DFT results

monoclinic CoCu4Li3O8 (space group C2/m, #12)
functional: r2SCAN
integrated solar absorptance A_sol of an optically flat surface: 68 %
localised surface plasmon Q factor (−ε1/ε2) for 633 nm light: 0.00
reflectance at 633 nm: 33 %
T_vis (daylight, 10 nm thick film): 50 %
ΔR between polarizations at 633 nm: 18 points
ratio of the second-largest to the largest principal plasma energy: 0.79

orthorhombic Zn2NI (space group Pnma, #62)
functional: r2SCAN
D_calc: 5.69 g cm⁻³
decomposition energy (negative if stable): -57 meV per atom
cohesive energy Ec: 2.59 eV per atom

triclinic K3LuSi2O8H2 (space group P-1, #2)
functional: PBEsol
ΔHf: -2.44 eV per atom

monoclinic WO8P2 (space group C2/m, #12)
functional: r2SCAN+rVV10 with independent particles and HSE06's gap, where absorption reaches 1 per μm
remark: 0.48 eV above the gap
photon energy at α = 1 × 10⁴ cm⁻¹: 4.10 eV

orthorhombic BeKB3N4 (space group Pmc21, #26)
functional: r2SCAN
κ-weighted median phonon MFP (r2SCAN, BTE, 300 K): 20.9 nm
average LTC at 300 K excluding isotope scattering, from r2SCAN Boltzmann transport calculations: 23.89 W/(m K)
r2SCAN BTE 4ph share of heat-carrying phonon scattering at T = 300 K: 9 %

orthorhombic PbO (space group Pbcm, #57)
functional: HSE06
computed Eg^dir: 3.62 eV
D_calc: 8.52 g cm⁻³
decomposition energy (negative if stable): 19 meV per atom
experiment: density = 9640 kg/m³ (yellow, 298 K); PbO (P4/nmm): smallest direct gap = 2.84 eV (300 K, optical absorption)

RbCaSb (space group P4/nmm)
functional: HSE06
ΔHf: -0.91 eV per atom

tetragonal Cu2KTe2 (space group I4/mmm, #139)
functional: PBEsol
D_calc: 5.65 g cm⁻³
electronic DOS g(EF): 0.33 per eV per atom

monoclinic V2BeO6 (space group C2, #5)
functional: TASK
computed Eg^dir − Eg (TASK): 0.04 eV

orthorhombic KCl3 (space group Pnnm, #58)
functional: r2SCAN
ΔHf: -1.19 eV per atom

K2BaO2 (space group P-3m1)
functional: r2SCAN+rVV10
ε(0): 20.3

trigonal BiInBa (space group P-3m1, #164)
functional: r2SCAN+rVV10
atomic volume: 37.2 Å³ per atom

ilmenite SnTiO3
functional: r2SCAN
D_calc: 4.43 g cm⁻³
decomposition energy (negative if stable): 11 meV per atom
cohesive energy Ec: 5.84 eV per atom

Li3NbPd2 (space group P4/mmm)
functional: r2SCAN
atomic volume: 16.1 Å³ per atom

cubic GaBiCs2Br6 (space group Fm-3m, #225)
functional: r2SCAN+rVV10
net magnetic moment μ: 0.00 Bohr magnetons per atom

tetragonal InZnPt4Si (space group P4/mmm, #123)
functional: r2SCAN
D_calc: 14.94 g cm⁻³
decomposition energy (negative if stable): 80 meV per atom
cohesive energy Ec: 5.07 eV per atom
electronic DOS g(EF): 0.23 per eV per atom

tetragonal InTh3 (space group P4122, #91)
functional: r2SCAN
current spin polarization (I_maj − I_min)/(I_maj + I_min): 0.0 %
ħω_p (minimum over directions): 2.05 eV
max. eigenvalue of the ωp tensor: 2.53 eV
ρ0λ: 26.1 10⁻¹⁶ Ω m²
resistivity–mean free path product along the most favorable axis: 20.8 10⁻¹⁶ Ω m²
resistivity scaling figure of merit ρ0 × λ (worst axis): 30.0 10⁻¹⁶ Ω m²

hexagonal SrLiP (space group P63/mmc, #194), start: r²SCAN
functional: G₀W₀@r2SCAN
min. Eg^dir (G0W0, r2SCAN start): 2.61 eV
ΔEg (direct minus fundamental, G0W0 from r²SCAN): 0.09 eV

Th2Sb2AsS (space group P4mm)
functional: r2SCAN+rVV10
net magnetic moment μ: 0.00 Bohr magnetons per atom

rhombohedral MnCoCa2O6 (space group R-3, #148)
functional: r2SCAN+U
D_calc: 4.70 g cm⁻³
decomposition energy (negative if stable): 84 meV per atom

orthorhombic AuAg3Se2 (space group Cmme, #67)
functional: DD-r2SCANH with spin-orbit coupling
computed E_gap: 1.76 eV
experiment: AuAg3Se2 (I4132): band gap = 0.9 eV (powder, diffuse reflectance)

Sc2PtAu (space group P4/mmm)
functional: r2SCAN
integrated solar absorptance A_sol of an optically flat surface: 37 %
localised surface plasmon Q factor (−ε1/ε2) for 633 nm light: 0.95
reflectance at 633 nm: 59 %
T_vis (daylight, 10 nm thick film): 61 %
ΔR between polarizations at 633 nm: 2 points
ratio of the second-largest to the largest principal plasma energy: 1

monoclinic SnPbI4 (space group P2/m, #10)
functional: rev-vdW-DF2
net magnetic moment μ: 0.00 Bohr magnetons per atom

CsCr2NS2 (space group Pmm2)
functional: r2SCAN+rVV10
largest local moment: 2.29 μB
μ0M: 0.00 T
magnetic energy difference ΔE = E_other − EFM (lowest-energy other order): -101 meV per magnetic atom